Within r²SCAN, a (100)-oriented Nb2Ru5Ta surface [Pbam, orthorhombic] (5.4 Å thick film) is found to have a density of states within about 0.2 eV of the Fermi level of 1.063 states/eV per atom.
Within PBEsol, a (100) film of Ni3Ru4 (approximately 8 Å thick, {221} in cubic notation, with iron replacing the outermost ruthenium) is found to have a density of states within about 0.2 eV of the Fermi level of 1.303 states/eV per atom, a spin polarisation near the Fermi level of -9.70 % and a largest spin moment on one atom of 2.819 μB.
Within PBEsol, a (001)-oriented CuHfSi4Zr surface [Cmcm, orthorhombic] (7.3 Å thick film) is found to have a density of states within about 0.2 eV of the Fermi level of 0.448 states/eV per atom.
a (001)-oriented iron monoboride surface [Pnma, orthorhombic] (7.9 Å thick film) was studied in PBEsol, where its density of states within about 0.2 eV of the Fermi level equals 0.688 states/eV per atom, its spin polarisation near the Fermi level equals -47.56 % and its largest spin moment on one atom equals 1.788 μB.
a (100)-oriented IrPt3 surface [P4/nmm, tetragonal] (4.1 Å thick film) was studied in HSE06, where its density of states within about 0.2 eV of the Fermi level equals 1.220 states/eV per atom.
a (101)-oriented AgPdSn4 surface [P4/mmm, tetragonal] (3.8 Å thick film) was studied in rev-vdW-DF2 (remark: doubtful), where its density of states within about 0.2 eV of the Fermi level equals 0.564 states/eV per atom.
a (10-10)-oriented GaRu3Sc4 surface [R-3m, rhombohedral] (6.5 Å thick film) was studied in r2SCAN+SOC, where its density of states within about 0.2 eV of the Fermi level equals 0.623 states/eV per atom.
Within r²SCAN, the (101) surface of Fe5Co3Pd2 [P4/mmm] (8.1 Å film) is found to have a density of states within about 0.2 eV of the Fermi level of 0.471 states/eV per atom and a spin polarisation near the Fermi level of -44.80 %.
A (110) film of FePd2Zn (t ≈ 8 Å, outermost Zn atoms replaced with Ga) was studied in PBEsol (remark: doubtful), where its density of states within about 0.2 eV of the Fermi level equals 0.658 states/eV per atom and its spin polarisation near the Fermi level equals -60.18 %.
Within HISS, a (001)-oriented Ag8Al surface [I4/mmm, tetragonal] (8.1 Å thick film) (remark: doubtful: the k-mesh, or the interpolation on it, may be too coarse) is found to have a density of states within about 0.2 eV of the Fermi level of 0.269 states/eV per atom.
Within HSE06, the (010) surface of CoPdNi3 [Cm] (5.1 Å film) (remark: doubtful: the cells may be in different spin or electronic states, so their differences needn't come from the stated change) is found to have a density of states within about 0.2 eV of the Fermi level of 0.229 states/eV per atom, a spin polarisation near the Fermi level of 11.76 % and a largest spin moment on one atom of 2.387 μB.
Within r²SCAN, a (110)-oriented Cu2ScY surface [P4/mmm, tetragonal] (9.4 Å thick film) (remark: doubtful) is found to have a density of states within about 0.2 eV of the Fermi level of 0.949 states/eV per atom.
a (001)-oriented AgLa2NiZn surface [P21/m, monoclinic] (20.7 Å thick film) was studied in SG4, where its density of states within about 0.2 eV of the Fermi level equals 0.781 states/eV per atom.
Within HSE06, GaNiPdTi [F-43m, cubic] is found to have a density of states within about 0.2 eV of the Fermi level of 0.576 states/eV per atom and a mean Fermi velocity of 4.251 10⁵ m/s.
Within rev-vdW-DF2, Ca5Pd4Rh [P4/mmm, tetragonal] is found to have a density of states within about 0.2 eV of the Fermi level of 0.392 states/eV per atom.
As measured, AuSnU (alloy, P63/mmc) has an ordered moment of 1.1 μB (for U, neutron powder diffraction). Within r²SCAN, AuSnU [P63/mmc, hexagonal] is found to have a density of states within about 0.2 eV of the Fermi level of 0.819 states/eV per atom, a spin polarisation near the Fermi level of 27.98 % and a largest spin moment on one atom of 2.608 μB.
The (100) surface of BaIn3Bi [I4mm] (4.9 Å film) was studied in HSE06 (remark: doubtful: the cells may differ in a second way, such as a distortion that only some of them made, so their differences needn't come from the stated change), where its density of states within about 0.2 eV of the Fermi level equals 0.313 states/eV per atom.
a (100)-oriented CoFe2Ni3 surface [Cmmm, orthorhombic] (5.2 Å thick film) was studied in HSE06 (remark: doubtful), where its density of states within about 0.2 eV of the Fermi level equals 0.264 states/eV per atom and its spin polarisation near the Fermi level equals -3.63 %.
a (010)-oriented MnPt6Zn5 surface [Cmmm, orthorhombic] (12.0 Å thick film) was studied in HSE06 (remark: not the ground state), where its density of states within about 0.2 eV of the Fermi level equals 0.209 states/eV per atom, its spin polarisation near the Fermi level equals -8.71 % and its largest spin moment on one atom equals 4.274 μB.
The (111) surface of Ca6Mg2N [Fm-3m] (11.8 Å film) was studied in PBEsol, where its density of states within about 0.2 eV of the Fermi level equals 0.939 states/eV per atom.
a (100)-oriented AuBaGa2Zn surface [I-4m2, tetragonal] (4.6 Å thick film) was studied in r²SCAN, where its density of states within about 0.2 eV of the Fermi level equals 0.592 states/eV per atom.
Within PBEsol, a (10-10) film of BiMg5 (approximately 8 Å in thickness, {11-20}-oriented in the parent hexagonal frame, indium in place of the outermost magnesium) (remark: doubtful) is found to have a density of states within about 0.2 eV of the Fermi level of 0.384 states/eV per atom.
a (11-20)-oriented CN3Ti3V surface [R3m, rhombohedral] (7.4 Å thick film) was studied in r²SCAN, where its density of states within about 0.2 eV of the Fermi level equals 0.491 states/eV per atom.
a (110)-oriented AgAl3 surface [P4/nmm, tetragonal] (4.1 Å thick film) was studied in optB86b-vdW, where its density of states within about 0.2 eV of the Fermi level equals 0.486 states/eV per atom.
Within r²SCAN, a (10-10)-oriented Al5Ga surface [P-3m1, trigonal] (4.9 Å thick film) is found to have a density of states within about 0.2 eV of the Fermi level of 0.472 states/eV per atom.
RuScTa2 [Immm, orthorhombic] was studied in PBEsol, where its density of states within about 0.2 eV of the Fermi level equals 0.743 states/eV per atom, its mean Fermi velocity equals 4.012 10⁵ m/s, its shear modulus (Hill average) equals 83.42 GPa, its Young's modulus (Hill average) equals 216.4 GPa, its Poisson's ratio (Hill average) equals 0.297 and its longitudinal speed of sound in a polycrystal equals 4.825 km/s.
a (100)-oriented Fe3S surface [I-4, tetragonal] (8.9 Å thick film) was studied in HSE06, where its density of states within about 0.2 eV of the Fermi level equals 0.203 states/eV per atom, its spin polarisation near the Fermi level equals -68.96 % and its largest spin moment on one atom equals 3.073 μB.
Within HSE06, a (11-20)-oriented Ba2NiRh surface [R3m, rhombohedral] (8.5 Å thick film) is found to have a density of states within about 0.2 eV of the Fermi level of 0.370 states/eV per atom, a spin polarisation near the Fermi level of -0.85 % and a largest spin moment on one atom of 0.990 μB.
Co4Pd [R-3m, rhombohedral] was studied in PBEsol, where its density of states within about 0.2 eV of the Fermi level equals 0.951 states/eV per atom, its spin polarisation near the Fermi level equals -65.34 % and its largest spin moment on one atom equals 1.777 μB.
Within HSE06, a (101) film of CoNb2 (t ≈ 10 Å, outermost Co atoms replaced with Ni) is found to have a density of states within about 0.2 eV of the Fermi level of 0.849 states/eV per atom.
Within vdW-DF3-opt2, L12 AuCu3 [Pm-3m] is found to have a density of states within about 0.2 eV of the Fermi level of 0.266 states/eV per atom and a mean Fermi velocity of 8.619 10⁵ m/s.
A (100) film of AuBaNiSn2 (thickness ≈ 9 Å, indices referred to the ordered cell, Ge substituted for the outermost Sn) was studied in r²SCAN, where its density of states within about 0.2 eV of the Fermi level equals 0.663 states/eV per atom.